First-principles data

* Al$_{2}$Ga$_{4}$P$_{3}$Sb$_{3}$ (Pmm2): MACE-MPA-0+D3(BJ) (machine-learned potential) VRH shear modulus G 33.99 GPa, Young's modulus (Voigt–Reuss–Hill average) 87.90 GPa, total energy minus that of the P$\bar{4}$m2 configuration in which 44% of pairs are unlike -0.015 meV/atom, ν (Hill average) 0.293, calculated Vickers hardness (empirical relation) 5.132 GPa, polycrystalline P-wave velocity 5.049 km/s
* MnO$_{3}$Sr$_{2}$ (Immm): SevenNet-0 (machine-learned potential) VRH shear modulus G 42.58 GPa, Young's modulus (Voigt–Reuss–Hill average) 107.6 GPa, ν (Hill average) 0.264, polycrystalline P-wave velocity 5.203 km/s, transverse sound velocity v$_{t}$ of the polycrystalline aggregate 2.946 km/s, elastic Debye temperature θ$_{D}$ 389.6 K
* RuSi$_{4}$Ti (R$\bar{3}$m): PET-OMat-S (machine-learned potential) VRH shear modulus G 55.60 GPa, Young's modulus (Voigt–Reuss–Hill average) 146.2 GPa, C$_{11}$ 162.2 GPa, C$_{12}$ 108.4 GPa, C$_{13}$ 95.43 GPa, C$_{33}$ 287.3 GPa
* AsIn$_{4}$PSb$_{2}$ (R3m): PET-OMat-S (machine-learned potential) VRH shear modulus G 20.10 GPa, Young's modulus (Voigt–Reuss–Hill average) 52.01 GPa, C$_{11}$ 72.19 GPa, C$_{12}$ 29.44 GPa, C$_{13}$ 23.42 GPa, C$_{33}$ 81.59 GPa
* Y2Sc5AlN8 (P4/mmm): PET-MAD-S 1.6 (machine-learned potential) VRH shear modulus G 144.2 GPa, Young's modulus (Voigt–Reuss–Hill average) 342.0 GPa, C$_{11}$ 354.5 GPa, C$_{12}$ 79.54 GPa, C$_{13}$ 91.04 GPa, C$_{33}$ 402.6 GPa
* HfGeSi2O8 (C2/m): PET-MAD-S 1.6 (machine-learned potential) VRH shear modulus G 158.5 GPa, Young's modulus (Voigt–Reuss–Hill average) 396.3 GPa
* BiVO4 (Cmmm): SevenNet-l3i5 (machine-learned potential) VRH shear modulus G 62.93 GPa, Young's modulus (Voigt–Reuss–Hill average) 165.5 GPa
* ZnHgS2 (P3m1), on the lattice of CdHgS2: PBE VRH shear modulus G 19.38 GPa, Young's modulus (Voigt–Reuss–Hill average) 47.90 GPa, C$_{11}$ 53.11 GPa, C$_{12}$ 19.21 GPa, C$_{13}$ 13.37 GPa, C$_{33}$ 75.58 GPa
* Ba4PbSn5O15 (P4/mmm): MACE-MPA-0 (machine-learned potential) VRH shear modulus G 81.76 GPa, Young's modulus (Voigt–Reuss–Hill average) 204.0 GPa, C$_{11}$ 245.0 GPa, C$_{12}$ 79.73 GPa, C$_{13}$ 78.69 GPa, C$_{33}$ 248.2 GPa
* GeN$_{8}$PbSi$_{4}$ (I$\bar{4}$): PET-OMat-S (machine-learned potential) VRH shear modulus G 110.0 GPa, Young's modulus (Voigt–Reuss–Hill average) 279.6 GPa, C$_{11}$ 315.3 GPa, C$_{12}$ 136.9 GPa, C$_{13}$ 159.9 GPa, C$_{33}$ 284.7 GPa
* CsF$_{3}$Sr (Pm$\bar{3}$m): PET-MAD-S 1.6 (machine-learned potential) VRH shear modulus G 21.92 GPa, Young's modulus (Voigt–Reuss–Hill average) 56.35 GPa, C$_{11}$ 99.31 GPa, C$_{12}$ 16.06 GPa, C$_{44}$ 13.84 GPa, ν (Hill average) 0.286
* rock-salt SeSn (Fm$\bar{3}$m): LDA VRH shear modulus G 36.22 GPa, Young's modulus (Voigt–Reuss–Hill average) 90.33 GPa, C$_{11}$ 156.1 GPa, C$_{12}$ 11.16 GPa, C$_{44}$ 21.87 GPa, ν (Hill average) 0.247 [experiment: SeSn (Pnma): shear modulus = 9.7 GPa (ultrasonic pulse echo); SeSn (α, Pnma): Young's modulus = 39 GPa, Poisson's ratio = 0.22]
* monoclinic Cd3SSeTe (Cc, #9): PET-OMat-S (machine-learned potential) VRH shear modulus G 15.20 GPa, Young's modulus (Voigt–Reuss–Hill average) 40.83 GPa, maximum zone-centre vibrational frequency of the computational cell 249.3 cm⁻¹, total energy minus that of the Cm configuration in which 71% of pairs are unlike -0.370 meV/atom
* HgTe (F-43m): PET-OMat-S (machine-learned potential) VRH shear modulus G 17.59 GPa, Young's modulus (Voigt–Reuss–Hill average) 45.34 GPa, energy per atom referenced to the P3221 structure -45.99 meV/atom, ν (Hill average) 0.289, polycrystalline P-wave velocity 2.839 km/s, transverse sound velocity v$_{t}$ of the polycrystalline aggregate 1.547 km/s [experiment: shear modulus = 14.7 GPa, Young's modulus = 39.4 GPa (290 K, Hill average from single-crystal stiffnesses), Poisson's ratio = 0.344 (isotropic average of measured elastic constants), longitudinal speed of sound = 2.76 km/s (298 K)]
* Al$_{2}$GaIn$_{3}$Sb$_{6}$ (Cm): PET-OMAD-S+D3(BJ) (machine-learned potential) VRH shear modulus G 23.56 GPa, Young's modulus (Voigt–Reuss–Hill average) 61.00 GPa, ν (Hill average) 0.295, calculated Vickers hardness (empirical relation) 3.557 GPa, polycrystalline P-wave velocity 3.861 km/s, transverse sound velocity v$_{t}$ of the polycrystalline aggregate 2.083 km/s
* Mg$_{5}$S$_{3}$SeTe (R3m): PET-OMat-S (machine-learned potential) VRH shear modulus G 17.31 GPa, Young's modulus (Voigt–Reuss–Hill average) 46.20 GPa, C$_{11}$ 73.66 GPa, C$_{12}$ 34.34 GPa, C$_{13}$ 30.17 GPa, C$_{33}$ 83.13 GPa
* Co$_{7}$Cu (Cmm2): EAM (force field) VRH shear modulus G 65.85 GPa, Young's modulus (Voigt–Reuss–Hill average) 176.2 GPa, ν (Hill average) 0.338, polycrystalline P-wave velocity 5.520 km/s, transverse sound velocity v$_{t}$ of the polycrystalline aggregate 2.732 km/s, elastic Debye temperature θ$_{D}$ 408.1 K
* GeMgN$_{2}$ (R3m): PBEsol VRH shear modulus G 70.08 GPa, Young's modulus (Voigt–Reuss–Hill average) 180.1 GPa, C$_{11}$ 261.1 GPa, C$_{12}$ 94.09 GPa, C$_{13}$ 60.00 GPa
* Co$_{2}$Fe$_{3}$Ni (P2/m): MEAM (force field) VRH shear modulus G 65.86 GPa, Young's modulus (Voigt–Reuss–Hill average) 178.3 GPa, ν (Hill average) 0.354, polycrystalline P-wave velocity 5.954 km/s, transverse sound velocity v$_{t}$ of the polycrystalline aggregate 2.832 km/s, elastic Debye temperature θ$_{D}$ 419.0 K
* GaO$_{3}$Sc (C2/c): MACE-MPA-0 (machine-learned potential) VRH shear modulus G 42.38 GPa, Young's modulus (Voigt–Reuss–Hill average) 112.8 GPa, ν (Hill average) 0.330, polycrystalline P-wave velocity 6.360 km/s, transverse sound velocity v$_{t}$ of the polycrystalline aggregate 3.201 km/s, elastic Debye temperature θ$_{D}$ 453.8 K
* GaAlPSb (P3m1): SevenNet-0 (machine-learned potential) VRH shear modulus G 21.48 GPa, Young's modulus (Voigt–Reuss–Hill average) 57.63 GPa, C$_{11}$ 87.47 GPa, C$_{12}$ 44.83 GPa, C$_{13}$ 42.58 GPa, C$_{33}$ 114.1 GPa
* AlGa$_{2}$In$_{2}$P$_{5}$ (C2), C2 order: GFN1-xTB (tight binding) VRH shear modulus G 32.66 GPa, Young's modulus (Voigt–Reuss–Hill average) 85.10 GPa, maximum zone-centre vibrational frequency of the computational cell 394.1 cm⁻¹, total energy with respect to the Imm2-ordered phase -12.84 meV/atom, ν (Hill average) 0.303, calculated Vickers hardness (empirical relation) 4.932 GPa
* AlBNSb (P-6m2): rVV10 (remark: doubtful: it relaxed to a cell whose proportions differ from the given one's by over 8%) VRH shear modulus G 35.67 GPa, Young's modulus (Voigt–Reuss–Hill average) 89.45 GPa, C$_{11}$ 300.9 GPa, C$_{12}$ 121.2 GPa, C$_{13}$ 5.08 GPa, C$_{33}$ 23.99 GPa
* Al$_{6}$Cu$_{2}$Pt (P$\bar{3}$m1): PET-OMat-S (machine-learned potential) VRH shear modulus G 39.86 GPa, Young's modulus (Voigt–Reuss–Hill average) 105.8 GPa, C$_{11}$ 154.7 GPa, C$_{12}$ 74.10 GPa, C$_{13}$ 71.89 GPa, C$_{33}$ 173.0 GPa